## In<sub>2</sub>Ga<sub>3</sub>B<sub>3</sub>N<sub>8</sub> (Pm, No. 6)
r²SCAN results
volume per atom: 10.1 Å³ per atom

## ZrSn<sub>3</sub>O<sub>8</sub> (Fmm2, No. 42), at 3 GPa
HSE06@PBE results
calculated bandgap: 4.69 eV

## Li<sub>2</sub>PdO<sub>2</sub> (C2/c, No. 15)
PBE results
ρ<sub>calc</sub>: 4.657 g cm⁻³
average nearest-neighbor distance: 1.980 Å
lattice constant a: 5.031 Å
b: 9.172 Å
lattice constant c: 4.862 Å
conventional unit cell angle β: 104.5 °
expt.: Li2PdO2 (Li2CuO2 type, Immm): density = 4.85 g/cm³ (single crystal, X-ray density, single-crystal X-ray diffraction)

## BaSrZr<sub>2</sub>O<sub>6</sub> (Imm2, No. 44), at 4 GPa
PBEsol results
volume per atom: 13.8 Å³ per atom

## Au<sub>4</sub>NF (P-43m, No. 215), at 5 GPa
PW91 results
remark: without LO-TO splitting
highest phonon wavenumber at q = 0 (without LO–TO splitting): 672 1/cm

## BiSbO<sub>4</sub> (bismuth antimonate) (P2<sub>1</sub>/c, No. 14), -4.5% (001) biaxial strain, out-of-plane dimension fixed
HSE06@PBE results
calculated lowest direct bandgap: 2.901 eV

## KAsF<sub>6</sub> (potassium hexafluoroarsenate) (R-3, No. 148)
PBE results
remark: doubtful
lattice constant a: 5.683 Å
lattice constant c: 15.53 Å

## Pt<sub>3</sub>Te<sub>2</sub>, two-dimensional crystal, isotropic in-plane strain of -2%
PBE results
remark: doubtful
near-Fermi-level density of states (DOS, window half-width ≈ 0.2 eV): 0.343 states/eV per atom
E(ε) − E(0): 13.46 meV per atom

## PbWS<sub>3</sub>Se (P3m1, No. 156)
r2SCAN+rVV10 results
near-Fermi-level density of states (DOS, window half-width ≈ 0.2 eV): 0.331 states/eV per atom

## Ti4Nb4Si5Ge3 (Pm), -0.75% uniaxial strain along [100]
PET-OMat-S (machine-learned potential) results
volume per atom: 16.0 Å³ per atom

## Hf2ZrNbO8 (Pmm2)
PBE results
remark: doubtful
near-Fermi-level density of states (DOS, window half-width ≈ 0.4 eV): 0.308 states/eV per atom

## antiperovskite Ca3SnO (Pm-3m), +4.5% shear strain between [001] and [110]
r²SCAN results
E(ε) − E(0): 7.878 meV per atom
stress in shear: 2.496 GPa

## InGaAlSb<sub>3</sub> (Imm2, No. 44), shear strain of +3% between the [010] and [100] directions
HSE06@PBE results
calculated lowest direct bandgap: 0.797 eV

## GeTiO3 (P4mm)
optB88-vdW results
volume per atom: 12.9 Å³ per atom

## β-NbNO, [001] axis strained uniaxially by -3%
PBE results
volume per atom: 10.6 Å³ per atom
expt.: unstrained NbNO (P21/c): volume = 10.65 Å³/atom (diffraction)

## InGa<sub>3</sub>Te<sub>4</sub> (P3m1, No. 156), under biaxial strain of +1.5% in the (0001) plane
PBE+D3(BJ) results
E(ε) − E(0): 3.133 meV per atom
mean in-plane stress σ<sub>∥</sub> (positive = tensile): 1.089 GPa